Computed values

InGaZnO4 (space group Imma), neutral O vacancy (next to 1 Ga, 2 In and 1 Zn), 28-atom cell | PBE0@PBE | calculated widest gap near the Fermi level: 2.233 eV | calculated gap between filled and empty levels: 2.233 eV [expt.: undoped InGaZnO4 (R-3m): band gap 3.27 eV (powder, optical gap)]
MnFeNi2 (space group P4/mmm) | PBE (remark: without LO-TO splitting) | highest zone-center phonon frequency: 273 cm⁻¹
vanadium dioxide(R) | PBEsol (remark: doubtful) | density of states within about 0.2 eV of the Fermi level: 0.794 states/eV per atom
PtCoMn2Fe4 (space group #123) | optB88-vdW (remark: doubtful: it includes the strain energy of another functional's geometry) | formation energy: 0.06 eV per atom
InCu3O2 (space group R-3m) | r2SCAN (remark: doubtful: it includes the strain energy of another functional's geometry) | formation energy: -0.51 eV per atom
Si2N2O (disilicon dinitride oxide) (space group #36), (010) facet, 11.0 Å thick layer | HSE06@PBE | calculated band gap: 4.63 eV
ZrNBr (zirconium nitride bromide) (space group #166), two-dimensional crystal, 3 ML | PBE+D3(BJ) | mean electron effective mass: 0.57 electron masses
FeB-type titanium monoboride(001) slab, 9.1 Å thick layer | PW91 | calculated band gap: 0.00 eV [expt.: bulk TiB (Pnma): band gap 0 eV (a metal, no gap)]
ordered In0.5GaAl0.5O3 (space group #146) | HSE06 (remark: doubtful: it includes the strain energy of another functional's geometry) | energy of mixing from In3AlO6 and Ga3AlO6 in the R3 structure: 18.02 meV/atom
HfSc3N4 (space group Pm-3m) | PET-MAD-S 1.6 (machine-learned potential) | volume: 11.3 Å³ per atom
2H-PbI2 (space group P-3m1), sheet, 1 layer | PET-MAD-S 1.6+D3(BJ) (machine-learned potential) | formation energy: -0.93 eV per atom
K4HgP2 (space group R-3m), Na substituting for K (10-fold site), 1 in 16 | r2SCAN | substitution energy: 0.27 eV
ordered Ge0.5Si0.5O2 (space group #14) | GLLB-SC | calculated band gap: 4.74 eV
CoSi2 (cobalt disilicide), film, in (111) orientation,, about 9 Å thick, with titanium in place of the outermost silicon | PBEsol | mean distance to the nearest neighbour: 2.292 Å | height between the outermost atoms: 7.903 Å | distance from a replaced site to the nearest atom of the rest of the film: 2.361 Å
Fe (iron), film, in (110) orientation,, about 10 Å thick, with ruthenium in place of the outermost iron | PBEsol | density of states within about 0.2 eV of the Fermi level: 1.211 states/eV per atom | spin polarisation near the Fermi level: 8.19 % | largest spin moment on one atom: 2.446 μB
Co2BaAs2(101) slab (space group #139), 11.0 Å thick layer | PBE | work function: 3.96 eV
Si3GeSn2 (space group Imm2), (100) surface, 8.2 Å film, hydrogen-capped | HSE06@PBE | ionization potential: 4.82 eV
InAl5P6(010) slab (space group #8), 17.6 Å thick layer | PBE (remark: doubtful: it includes the strain energy of another functional's geometry) | surface energy: 0.89 J/m²
In2Ga2SbP3 (space group Cmm2) | PBEsol+D3(BJ)-ATM | shear modulus (Hill average): 34.19 GPa | Young's modulus (Hill average): 88.22 GPa | highest zone-centre vibration of the computed cell: 330.7 cm⁻¹ | energy of mixing from In4SbP3 and Ga4SbP3 in the P-43m structure: 19.53 meV/atom | Poisson's ratio (Hill average): 0.290 | Vickers hardness (empirical estimate): 5.163 GPa
ordered Y2Se0.5S0.5Te2 (space group #44), neutral Se on the Te site (5-fold site), 30-atom host supercell, chemical potentials taken from the elemental phases | PBEsol (remark: doubtful: it includes the strain energy of another functional's geometry) | formation energy: -0.47 eV
RuCo3Al4 (space group #229) | PET-MAD-S 1.6 (machine-learned potential) | bulk modulus: 189 GPa
InAl5As6(010) slab (space group #8), 18.3 Å thick layer | PBEsol | surface energy: 0.81 J/m²
ScBiSb2Se2Te4, two-dimensional crystal | LDA (remark: doubtful) | ionization potential: 5.69 eV
HfGeO4 (hafnium germanate) (space group #13) | HSEsol | calculated smallest direct gap: 5.278 eV